First-principles data

mTASK run on (100)-oriented Sr3SeTe2 surface (Immm), 9.1 Å thick film finished: calculated Eg^dir = 3.706 eV
PBEsol run on (100)-oriented Sr4SbTe2Cl surface (I4/mmm), 16.3 Å thick film finished: calculated Eg^dir = 1.020 eV
HISS+SOC run on (100)-oriented Cs2AgCuBr6 surface (I4/mmm), 14.8 Å thick film finished: calculated Eg^dir = 1.239 eV
HSE06 run on Ge4SSe3 (Cmc21), sheet, 2 layers finished: calculated Eg^dir = 1.695 eV, hole conductivity effective mass (directional harmonic mean) = 0.286 m_0
PBEsol run on (010)-oriented ordered Mg0.2Zn0.8O surface (Immm), 6.4 Å thick film finished: calculated Eg^dir = 1.173 eV; vs measured: Mg0.2Zn0.8O (alloy, Fm-3m): smallest direct gap 4.73 eV (film, abstract says band gap)
r2SCAN run on Fr2TlRhF6 (Fm-3m), (110) surface, 6.5 Å film finished: calculated Eg^dir = 2.459 eV
HSE06 run on (010)-oriented baddeleyite TiO2 surface, 4.9 Å thick film finished: calculated Eg^dir = 4.448 eV; vs measured: bulk TiO2 (anatase, I41/amd): smallest direct gap 3.5 eV
HSEsol run on Mg2AgInS4 (Cm), (010) surface, 4.1 Å film finished: calculated Eg^dir = 3.134 eV
HSE06 run on SrAs (Immm) finished: calculated Eg^dir = 1.202 eV
r²SCAN+D3(BJ)-ATM run on (110)-oriented LiGaO2 surface (I-42d), 4.7 Å thick film finished: calculated Eg^dir = 3.171 eV; vs measured: bulk LiGaO2 (orthorhombic, Pna21): band gap 5.6 eV
HSE06 run on InTaO4 (Cmmm), (100) surface, 10.1 Å film finished: calculated Eg^dir = 1.234 eV
PBEsol run on (110)-oriented BaCrO4 surface (I41/amd), 11.1 Å thick film finished: calculated Eg^dir = 2.399 eV; vs measured: bulk BaCrO4 (Pnma): band gap 2.63 eV
HSEsol run on CaSiN2 (I-42d) finished: calculated Eg^dir = 5.481 eV, hole conductivity effective mass (directional harmonic mean) = 1.209 m_0; vs measured: CaSiN2 (Pbca): optical gap 4.5 eV (at an unstated temperature, by diffuse reflectance)
r²SCAN+rVV10 run on Mg2Zn2S3Te (Cm) finished: calculated Eg^dir = 1.793 eV
HSE12s+SOC run on (11-20)-oriented GaBNP surface (P3m1), 9.5 Å thick film finished: calculated Eg^dir = 2.078 eV
PBEsol+D3(BJ) run on thortveitite-type Ca2As2O7 (C2/m), (110) surface, 16.6 Å film (remark: doubtful: the cells may differ in a second way, such as a distortion that only some of them made, so their differences needn't come from the stated change) finished: calculated Eg^dir = 3.724 eV
HSE03 run on (100)-oriented SrZnO2 surface (Pnma), 8.7 Å thick film (remark: doubtful: the cells may differ in a second way, such as a distortion that only some of them made, so their differences needn't come from the stated change) finished: calculated Eg^dir = 2.552 eV; vs measured: SrZnO2 (Pnma): band gap 3.95 eV (nanostructure, optical absorption edge)
WC run on (110)-oriented cubic InP surface (F-43m), 10.4 Å thick film finished: calculated Eg^dir = 1.124 eV; vs measured: bulk InP (sphalerite, F-43m): band gap 1.35 eV (at Γ)
HSE06+D3(BJ) run on Na2ZrCl6 (R-3), sheet, 4 layers finished: calculated Eg^dir = 5.033 eV
r2SCAN run on (100)-oriented Ga4AlP4As surface (I-4m2), 5.8 Å thick film finished: calculated Eg^dir = 0.933 eV
HSE06 run on (010)-oriented Ta3O7F surface (Cmmm), 5.3 Å thick film finished: calculated Eg^dir = 3.954 eV
mBEEF run on In5P2As2Sb (Cm) (remark: doubtful: the gap is so narrow that the bands may be crossed or inverted) finished: calculated Eg^dir = 0.095 eV
HSE06 run on Ge6SnTe8 (R-3), two-dimensional crystal, layer count 1 finished: calculated Eg^dir = 0.739 eV
HSE06 run on AgBi2Se3Cl (P21/m) finished: calculated Eg^dir = 1.618 eV